First-principles data

AlBAs2 (P-4m2, tetragonal), biaxial ε∥ = +0.75%, (001) plane
functional: PET-MAD-S 1.6 (machine-learned potential)
remark: without LO-TO splitting
maximum zone-center phonon frequency (no LO-TO splitting): 639 cm^-1

CaLaCu (Cmcm)
functional: PBEsol
remark: without LO-TO splitting
maximum zone-center phonon frequency (no LO-TO splitting): 158 cm^-1

InGa3P2Sb2 (Pm, monoclinic)
functional: SevenNet-l3i5 (machine-learned potential)
remark: without LO-TO splitting
maximum zone-center phonon frequency (no LO-TO splitting): 306 cm^-1

L12 Au3Cu, [110]–[001] shear strain: +3.6%
functional: r²SCAN
remark: without LO-TO splitting
maximum zone-center phonon frequency (no LO-TO splitting): 164 cm^-1

Hg2Cd3S4Se (R3m), on the lattice of Hg2Zn3S4Se
functional: PBEsol
remark: without LO-TO splitting
maximum zone-center phonon frequency (no LO-TO splitting): 359 cm^-1

CdZn2HgSeTe3 (Cm, monoclinic), under biaxial strain of +2% in the (001) plane, other dimensions fixed
functional: PBEsol
remark: without LO-TO splitting
maximum zone-center phonon frequency (no LO-TO splitting): 171 cm^-1

Ti3VIn2 (P4/mmm, tetragonal), at 10 GPa
functional: SOGGA11
remark: without LO-TO splitting
maximum zone-center phonon frequency (no LO-TO splitting): 283 cm^-1

ZrRhCo4 (F-43m, cubic)
functional: MACE-MPA-0 (machine-learned potential)
remark: without LO-TO splitting
maximum zone-center phonon frequency (no LO-TO splitting): 252 cm^-1

Nb2Co (I4/mmm, tetragonal)
functional: N12
remark: without LO-TO splitting
maximum zone-center phonon frequency (no LO-TO splitting): 217 cm^-1

In4SSe (C2/m)
functional: PET-OMAD-S (machine-learned potential)
remark: without LO-TO splitting
maximum zone-center phonon frequency (no LO-TO splitting): 166 cm^-1

Pb2SeTe (R-3m, rhombohedral), biaxial ε∥ = -3%, (0001) plane
functional: r²SCAN
remark: without LO-TO splitting
maximum zone-center phonon frequency (no LO-TO splitting): 148 cm^-1

SnHgS2 (R-3m, rhombohedral)
functional: PBEsol
remark: without LO-TO splitting
maximum zone-center phonon frequency (no LO-TO splitting): 336 cm^-1

La2CoGe (R3m, rhombohedral)
functional: r²SCAN
remark: without LO-TO splitting
maximum zone-center phonon frequency (no LO-TO splitting): 222 cm^-1

InAlS2 (C2/c)
functional: PBEsol
remark: without LO-TO splitting
maximum zone-center phonon frequency (no LO-TO splitting): 494 cm^-1

In3AlN4 (R3m, rhombohedral)
functional: MACE-MPA-0 (machine-learned potential)
remark: without LO-TO splitting
maximum zone-center phonon frequency (no LO-TO splitting): 727 cm^-1

Cs3KAu4 (Pm-3m)
functional: r²SCAN
remark: without LO-TO splitting
maximum zone-center phonon frequency (no LO-TO splitting): 69 cm^-1

SrGa2O4 (Fd-3m)
functional: MACE-MPA-0 (machine-learned potential)
remark: without LO-TO splitting
maximum zone-center phonon frequency (no LO-TO splitting): 655 cm^-1

LaVO4 (I4_1/a, tetragonal), C2/c symmetry prior to optimization
functional: r²SCAN
remark: without LO-TO splitting
maximum zone-center phonon frequency (no LO-TO splitting): 849 cm^-1
measured: LaVO4 (P21/c): highest zone-centre phonon = 882 cm⁻¹ (single crystal, polarized Raman)

LaNi2B2C (I4/mmm)
functional: r²SCAN
remark: without LO-TO splitting
maximum zone-center phonon frequency (no LO-TO splitting): 1256 cm^-1

AgInTe2 (I-42d, tetragonal)
functional: PET-MAD-S 1.6 (machine-learned potential)
remark: without LO-TO splitting
maximum zone-center phonon frequency (no LO-TO splitting): 159 cm^-1
measured: highest zone-centre phonon = 168 cm⁻¹ (far-infrared reflectivity)

TiN, biaxial ε∥ = +2%, (111) plane
functional: MEAM (force field)
remark: without LO-TO splitting
maximum zone-center phonon frequency (no LO-TO splitting): 525 cm^-1

CaMgAu2Sn (I-4m2), on the lattice of SrMgAu2Sn
functional: r²SCAN
remark: without LO-TO splitting
maximum zone-center phonon frequency (no LO-TO splitting): 219 cm^-1

La2Fe2Al2C (C2/m, monoclinic), biaxial ε∥ = -0.8%, (001) plane
functional: r²SCAN
remark: without LO-TO splitting
maximum zone-center phonon frequency (no LO-TO splitting): 828 cm^-1

L12 Pd3Sn (Pm-3m), +1% biaxial strain in the (110) plane
functional: PBEsol
remark: without LO-TO splitting
maximum zone-center phonon frequency (no LO-TO splitting): 207 cm^-1